First-principles data

[GGA-PBEsol] orthorhombic CoPd7Pt (Imm2), ferromagnetic (110) planes stacked antiferromagnetically: volume = 14.2 Å³ per atom
[GGA-PBEsol] Re2AlGaSi2 (P21/m): volume = 13.5 Å³ per atom
[r²SCAN] rhombohedral Sc2FeCo3 (R-3m): volume = 13.9 Å³ per atom
[PET-MAD-S 1.6+D3(BJ) (machine-learned potential)] orthorhombic C6H6O7 (P2_12_12_1), at 2 gigapascals: volume = 8.5 Å³ per atom [experimental value: C6H6O7 (P212121) at ambient pressure: volume 9.64 Å³/atom (292 K, diffraction)]
[PET-MAD-S 1.6 (machine-learned potential)] hexagonal ZrO: volume = 13.0 Å³ per atom [experimental value: ZrO (Fm-3m): volume 12.33 Å³/atom (diffraction)]
[r²SCAN] cubic MnPtCuAl (F-43m), parallel spin configuration: volume = 13.9 Å³ per atom
[r²SCAN] orthorhombic BaAgAlGa2 (Imm2): volume = 22.9 Å³ per atom
[GGA-PBEsol] monoclinic In3Al2PSb4 (C2): volume = 29.9 Å³ per atom
[GGA-PBEsol] Cd7BeS6Se2 (P3m1), -1% biaxial strain in the (11-20) plane: volume = 23.9 Å³ per atom
[PET-OMAD-S (machine-learned potential)] rhombohedral Si5CSn4 (R3m), +0.5% (11-20) biaxial strain: volume = 23.3 Å³ per atom
[HSE] cubic Si (Ia-3), uniaxial strain ∥ [110]: +3%: volume = 18.5 Å³ per atom [experimental value: unstrained Si (Ia-3): volume 18.26 Å³/atom (diffraction)]
[GGA-PBEsol] Li2YScTe4 (P2/m): volume = 26.2 Å³ per atom
[r²SCAN] stannite Cu2ZnSiS4 (I-42m): volume = 17.9 Å³ per atom [experimental value: Cu2ZnSiS4 (Pmn21): volume 18.26 Å³/atom (296 K, diffraction)]
[r²SCAN] AgTlCoCl4 (I-4), spins parallel: volume = 30.4 Å³ per atom
[HSE] tetragonal SiSe2 (I-42d), at 6 gigapascals: volume = 22.2 Å³ per atom [experimental value: SiSe2 (Ibam) at ambient pressure: volume 28.25 Å³/atom (diffraction)]
[r²SCAN] hexagonal Ba2Zn2GeSn (P-6m2), uniaxial strain ∥ [0001]: -3%: volume = 29.3 Å³ per atom